Calculated properties

Task: estimate the LDA result for neutral aluminum on the selenium site (Al_Se) (site 1 of 4) in GaAl4Se7 [Pmn2_1] (24-atom cell, from the pure elements) (remark: doubtful: it includes the strain energy of another functional's geometry).
Answer: formation energy 1.57 eV

Q: What does HSE06 give for the HfCrRuAl (110) surface [F-43m] (6.6 Å film)?
A: The largest spin moment on one atom is 3.669 μB.

Task: estimate the rMS-RPBEl result for La4Fe2AlGaC2 [I4/mmm] (remark: doubtful).
Answer: volume 21.5 Å³/atom

Q: What does HSE06 give for a neutral vacancy on the nitrogen sublattice (V_N) (next to 3 Al and 1 Ga) in Ga2AlN2P [P3m1] (24-atom cell)?
A: The density of states within about 0.4 eV of the Fermi level is 0.136 states/eV per atom.

Q: What does mBEEF give for Y4Ni2Ru2Ga [Cm]?
A: The density of states within about 0.4 eV of the Fermi level is 0.690 states/eV per atom.

Task: estimate the HSE06 result for VMnAl2 [P4/mmm].
Answer: density of states within about 0.4 eV of the Fermi level 0.396 states/eV per atom, spin polarisation near the Fermi level -40.94 % and largest spin moment on one atom 3.816 μB

Q: What does SevenNet-0 (machine-learned potential) give for Sc2Si3 [Fdd2]?
A: The formation energy is -0.64 eV/atom.

Q: What does HSEsol give for the (11-20) surface of MgSnO3 [R3c] (7.9 Å film)?
A: The ionization energy is 7.86 eV.

Task: estimate the HSE06 result for UNi4Zn [F-43m].
Answer: density of states within about 0.4 eV of the Fermi level 0.684 states/eV per atom

Experiment gives undoped Ba2ScTaO6 (Fm-3m) a band gap of 4.66 eV (powder, diffuse reflectance).
Q: What does r²SCAN+rVV10 give for a neutral O interstitial in Ba2ScTaO6 [Amm2] (30-atom cell) (remark: doubtful: the cells may differ in a second way, such as a distortion that only some of them made, so their differences needn't come from the stated change)?
A: The calculated widest gap near the Fermi level is 1.642 eV and the calculated gap between filled and empty levels is 1.642 eV.

Q: What does HSE06 give for strontium substituting for barium (Sr_Ba) in Ba6Pt2Au [P-31m] (1 in 18)?
A: The density of states within about 0.4 eV of the Fermi level is 0.585 states/eV per atom.

Q: What does r2SCAN give for Ba3Ti2MnO9 [P-3m1]?
A: The largest spin moment on one atom is 2.627 μB.

Q: What does MACE-MPA-0 (machine-learned potential) give for PbAl2SnO6 [Amm2]?
A: The highest zone-centre vibration of the computed cell is 761.7 cm⁻¹.

Task: estimate the PBEsol result for CaLa4Zn5 [P4/mmm].
Answer: elastic constant C33 73.36 GPa, elastic constant C44 35.28 GPa, Poisson's ratio (Hill average) 0.265, longitudinal speed of sound in a polycrystal 3.667 km/s, transverse speed of sound in a polycrystal 2.073 km/s and elastic Debye temperature 235.0 K

Q: What does PET-MAD-S 1.6 (machine-learned potential) give for Tl2Po [P3] (remark: doubtful: it includes the strain energy of another functional's geometry)?
A: The formation energy is -0.25 eV/atom.

Q: What does EAM (force field) give for the Ni4Cu3 (100) surface [I4/mmm] (4.9 Å film)?
A: The surface energy is 2.88 J/m2.

Task: estimate the OFR2 result for SrMo15 [R-3m] (far pair).
Answer: density of states within about 0.4 eV of the Fermi level 0.659 states/eV per atom

Q: What does PBEsol give for a neutral hydrogen interstitial defect (H_i) in CaPt4Ge2 [P4_2/mnm] (28-atom cell, from the pure elements)?
A: The formation energy is 0.33 eV.

Q: What does r2SCAN give for Cu4Mg2SiGeSe8 [Amm2]?
A: The hole mass (harmonic mean over directions) is 0.348 m_e.

Task: estimate the optPBE-vdW result for the RbLi2F3 (100) surface [I4/mmm] (9.6 Å film).
Answer: ionization energy 7.01 eV

Q: What does PBEsol give for K2YScTe8 [P422]?
A: The bulk modulus is 31 GPa.

Task: estimate the r2SCAN result for Na substituting for Ca in SrCaCuGe2Si [Fmmm] (1 in 4).
Answer: density of states within about 0.4 eV of the Fermi level 0.244 states/eV per atom

Q: What does PBEsol give for Hf5TaFe4 [P4/mmm]?
A: The volume is 15.8 Å³/atom.

Task: estimate the r2SCAN result for TiAl [Pmma].
Answer: density of states within about 0.2 eV of the Fermi level 0.993 states/eV per atom